Computed values

formula; space group; case; functional; remark; result; measured
Mo2P; No. 62; -; r2SCAN meta-GGA; -; ΔEf -0.46 eV atom⁻¹; -
ordered InAs0.6P0.4; No. 44; -; r2SCAN meta-GGA; -; computed energy gap 0.42 eV; InAs0.6P0.4 (alloy, F-43m): band gap = 0.79 eV (film, 77 K, photoluminescence)
InBeMgCuTe4; No. 7; -; r2SCAN+rVV10; -; ΔEf -0.51 eV atom⁻¹; -
Pd3BaSi; No. 74; -; r2SCAN meta-GGA; -; "shear modulus μ 27 GPa; tensile modulus 74 GPa"; -
CaIrB; P42/mmc; -; DFT (PBEsol); -; V/N 17.2 Å^3/atom; -
La2NS(10-10) surface; No. 194; -; r2SCAN meta-GGA; -; surface energy per unit area 0.80 J m-2; -
ordered SiSe1.5S0.5(101) surface; No. 24; -; r2SCAN+rVV10; about 0.4 eV less on a face of like energy; "ionisation energy I at the semilocal level 6.45 eV; semilocal EA 4.73 eV"; -
Al6Ru2Ni3(101) surface; No. 71; no spin; DFT-LDA; -; vacuum work function 4.50 eV; -
CaLi8; No. 139; -; r2SCAN meta-GGA; -; net magnetic moment μ 0.00 μB/atom; -
FeTaO4; P-421m; -; r2SCAN meta-GGA; -; net magnetic moment μ 0.00 μB/atom; -
Li6O5AsCl; No. 216; -; HSE06 hybrid DFT; -; computed energy gap 5.87 eV; -
Ni2MgBaLi3K3Cs2As4S4; No. 2; -; r2SCAN meta-GGA; -; "crystallographic density Dx 3.65 g/cm³; formation energy with respect to competing phases 47 meV atom⁻¹; cohesive energy of the solid 3.35 eV atom⁻¹"; -